DFT results

DFT (LDA) run on ReRu9 [P-6m2], -1% biaxial strain in the (0001) plane finished: calculated band-gap energy = 0.0 eV
DFT (PBEsol) run on KInSTe [Pmm2] finished: calculated band-gap energy = 0.0 eV
HSE06@PBE run on In5Ga3Se5S3 [Pm], +2% biaxial strain in the (001) plane finished: calculated band-gap energy = 1.0 eV
hybrid DFT (HSE06) run on Ba2In2O5 [Ima2] finished: calculated band-gap energy = 2.2 eV [measured: optical gap 2.94 eV (at an unstated temperature, by diffuse reflectance spectroscopy, on a polycrystal)]
DFT (r2SCAN) run on W2AgPt [Pmm2] finished: calculated band-gap energy = 0.0 eV
DFT (PBE) run on Ta2NbMoC4 [Cm], +2.4% biaxial strain in the (001) plane, other dimensions held finished: calculated band-gap energy = 0.0 eV
DFT (PBEsol) run on AuLi [Pm-3m], on the lattice of AuMg finished: calculated band-gap energy = 0.0 eV
PW91 run on Ga3AlIn2N6 [P31m] finished: calculated band-gap energy = 1.4 eV
r²SCAN+D4 run on Cu2InGaO4 [P-6m2], +1.5% uniaxial strain along [0001] finished: calculated band-gap energy = 0.7 eV
DFT (PBE) run on TiSi2C3 [I-4m2], -2% biaxial strain in the (001) plane finished: calculated band-gap energy = 0.8 eV
vdW-DF-C09 run on Na4AsBr [I4/mmm], -3% biaxial strain in the (001) plane (remark: doubtful: so small a gap may close between the k-points) finished: calculated band-gap energy = 0.0 eV
HSE06@PBE run on alpha-NaS finished: calculated band-gap energy = 1.9 eV
DFT (PBE) run on Pt3Ir5Si8 [Cm] finished: calculated band-gap energy = 0.0 eV
DFT (r2SCAN) run on ordered W0.5Mo0.5N [Pmm2] finished: calculated band-gap energy = 0.0 eV
PBE+D3 run on Cd6S4TeSe [R3] finished: calculated band-gap energy = 0.9 eV
B3LYP run on HfSn3S7Se [Pm] (remark: doubtful: the step to a band edge, which was taken from another method's bands, may not hold here) finished: calculated band-gap energy = 1.0 eV
DFT (PBEsol) run on ordered AlSb0.75P0.25 [P-43m], -2% biaxial strain in the (001) plane finished: calculated band-gap energy = 0.7 eV
DFT (PBEsol) run on cubic KFeO2 [Fd-3m], on the lattice of KAlO2 finished: calculated band-gap energy = 0.0 eV
HSE03 run on anatase TiO2 [I4_1/amd] finished: calculated band-gap energy = 3.4 eV [measured: band gap 3.2 eV (anatase)]
hybrid DFT (HSE06) run on SrGaSb [R3], on the lattice of SrSiSb finished: calculated band-gap energy = 0.0 eV
DFT (r2SCAN) run on TiAs [P6_3/mmc], +2% biaxial strain in the (0001) plane finished: calculated band-gap energy = 0.0 eV
DFT (PBE) run on TaFe2B4 [Immm] finished: calculated band-gap energy = 0.0 eV
DFT (PBE) run on LaSiGeTaO8 [I-4m2], -0.75% biaxial strain in the (100) plane finished: calculated band-gap energy = 3.1 eV
revPBE run on W2CoPtP2 [Pmn2_1] finished: calculated band-gap energy = 0.0 eV
LDA (VWN) run on LaMnPd [Imma], on the lattice of LaMnCo finished: calculated band-gap energy = 0.0 eV
DFT (PBE) run on ordered Sn0.5Si0.5O2 [F-43m], at 5 GPa finished: calculated band-gap energy = 3.2 eV
HSE06+D3(BJ)-ATM run on NbVO5 [Cm], -1.2% biaxial strain in the (001) plane finished: calculated band-gap energy = 3.4 eV
DFT (PBEsol) run on Cs2ZrCl3Br3 [R3m], at 3 GPa finished: calculated band-gap energy = 2.7 eV
DFT (PBE) run on Sc3InGaN5 [Cm], -1.2% biaxial strain in the (001) plane finished: calculated band-gap energy = 1.0 eV
DFT (PBEsol) run on AlGa2N3 [Imm2] finished: calculated band-gap energy = 2.4 eV [measured: AlGa2N3 (alloy, P63mc): band gap 4.09 eV (film, photoluminescence peak)]
SCAN run on Sc2InAlO6 [P-6m2] finished: calculated band-gap energy = 3.0 eV
DFT (r2SCAN) run on ZrW4C5 [P-6m2], on the lattice of NbW4C5 finished: calculated band-gap energy = 0.0 eV